MACE-MPA-0 (machine-learned potential) predicts that tetragonal Li4SeS (P4/mmm) has an energy of mixing from Li2Se and Li2S in the Fm-3m structure of 9.193 meV/atom. HSE03 predicts that a sheet of W2S3Se (Pmn21) (2 layers) has a theoretical smallest direct gap of 1.802 eV. WC gives delta-hafnium nitride a density of states within about 0.4 eV of the Fermi level of 0.293 states/eV per atom. DFT-PBE gives In3P2As (I-4m2) (remark: without LO-TO splitting) a top optical phonon of 306 cm-1. DFT-r2SCAN gives Sn at the Si position (next to 9 Si, 2 Ta and 3 W) in orthorhombic Ta2WSi6 (C222) (x_Sn = 16.7%) a density of states within about 0.4 eV of the Fermi level of 0.242 states/eV per atom. r2SCAN+SOC predicts that the (001) face of monoclinic Ni3In2Bi2 (C2/m) (15.7 Å thick layer) has a work function of 3.93 eV. PBEsol+D3(BJ) predicts that the (010) face of orthorhombic Mg5ZnO6 (Cmmm) (19.0 Å thick layer) (remark: doubtful: it includes the strain energy of another functional's geometry) has a surface energy of 1.50 J/m2. DFT (LDA) predicts that the (001) face of monoclinic Ir2SbAsS2 (P2_1) (5.9 Å thick layer) has a theoretical smallest direct gap of 0.451 eV. DFT-PBEsol gives a neutral Mg vacancy in MgZn2Se3 (P3m1) (24-atom cell, from the pure elements) a defect formation energy of 4.52 eV. r2SCAN+D3(BJ) predicts that Cl at the S position in monoclinic HfSSe (P2_1/m) (1 in every 8 substituted) has a substitution energy of 0.09 eV. DFT-PBEsol predicts that the (110) face of orthorhombic TiSiGe (F222) (4.2 Å thick layer) has a mean distance to the nearest neighbour of 2.502 Å, a distance between the film's outermost nuclei of 3.230 Å and a shortest distance between two atoms of 2.496 Å. When Ta3B4 (Immm) is measured, the volume is 10.30 Å³/atom (diffraction). DFT-PBE gives Ta3B4 (Immm) a volume of 10.3 Å³/atom.